[r2SCAN] Ti7MnGe4 (C2/m), -0.8% biaxial strain in the (001) plane: volume = 15.3 A^3/atom
[MACE-MPA-0+D3(BJ) (machine-learned potential)] ordered MgBr0.5I1.5 (Pm), +1.5% uniaxial strain along [010]: volume = 32.9 A^3/atom
[HSE06] BeHg2Te3 (Cmc21): volume = 30.2 A^3/atom
[HSE06] Pb3ZnSTe3 (Amm2): volume = 32.4 A^3/atom
[PET-OMat-S (machine-learned potential)] Ni5Al3 (Cmmm): volume = 11.6 A^3/atom
[HSE06] ordered Sn0.4Si0.6 (R3m): volume = 25.6 A^3/atom
[optPBE-vdW] PtNO2F6 (Cmmm), at 3 GPa: volume = 12.1 A^3/atom
[r2SCAN] Li2CaSiSe4 (I-4): volume = 26.1 A^3/atom
[PBEsol] AlVO4 (F-43m), at 6 GPa: volume = 20.0 A^3/atom
[HSEsol+SOC] CdPbGeO4 (Pmc21), +1.6% biaxial strain in the (100) plane: volume = 13.8 A^3/atom
[r2SCAN+D3(BJ)] ordered Al0.5In0.5Se2 (C2/m): volume = 24.3 A^3/atom
[PBEsol+D3(BJ)] Na4BaSb2 (R-3m): volume = 28.9 A^3/atom
[r2SCAN] NaH2N (Cm): volume = 9.5 A^3/atom; vs lab value: NaH2N (Fddd): volume = 11.79 Å³/atom (diffraction)
[PET-OMat-S (machine-learned potential)] Pb3SnO6 (R-3), at 1.5 GPa: volume = 14.8 A^3/atom
[HSE06] Mg3Zn3S2Se4 (Cm): volume = 23.5 A^3/atom
[MACE-MPA-0 (machine-learned potential)] Mn5Ga (Cmmm) (remark: doubtful: it relaxed to a cell whose proportions differ from the given one's by over 8%): volume = 11.8 A^3/atom
[HSE12s] ordered Hf1.5Zr0.5Sn (P-4m2): volume = 22.6 A^3/atom
[r2SCAN] CaO2 (Cmcm): volume = 14.0 A^3/atom
[r2SCAN] C54 NbSi2 (Fddd): volume = 14.7 A^3/atom; vs lab value: NbSi2 (P6222): volume = 14.60 Å³/atom (diffraction)
[PBEsol] SrCuSeF (P4/nmm), -2% uniaxial strain along [110]: volume = 17.5 A^3/atom; vs lab value: unstrained SrCuSeF (P4/nmm): volume = 18.25 Å³/atom (diffraction)
[MACE-MPA-0 (machine-learned potential)] Zr6ZnAg (Pm-3): volume = 20.6 A^3/atom
[MACE-MPA-0 (machine-learned potential)] C15 TiCr2, +1.5% biaxial strain in the (001) plane: volume = 13.6 A^3/atom; vs lab value: unstrained TiCr2 (P63/mmc): volume = 14.05 Å³/atom (diffraction)
[SevenNet-l3i5 (machine-learned potential)] Mg2GaBiO6 (R3): volume = 11.5 A^3/atom
[SevenNet-0 (machine-learned potential)] Ba2CaB2O6 (C2/m): volume = 14.4 A^3/atom; vs lab value: volume = 13.76 Å³/atom (diffraction)